First-principles data

SrLaAg2P2 (space group P-3m1) was studied in DFT (r2SCAN), where its density of states within about 0.2 eV of the Fermi energy equals 0.342 states/eV per atom.
BeO (space group P42/mnm) (-0.5% uniaxial strain along [001]) was studied in DFT-PBEsol, where its average volume per atom equals 7.1 Å³ per atom. Experimentally, unstrained BeO (P42/mnm) has a volume of 6.97 Å³/atom (diffraction).
Within vdW-DF2, TiPtPd (space group P4/nmm) is found to have an average volume per atom of 17.1 Å³ per atom.
Within MS-B86bl, ordered Ba0.5Sr0.5PdZn (space group P-3m1) is found to have a formation enthalpy of -0.49 eV/atom.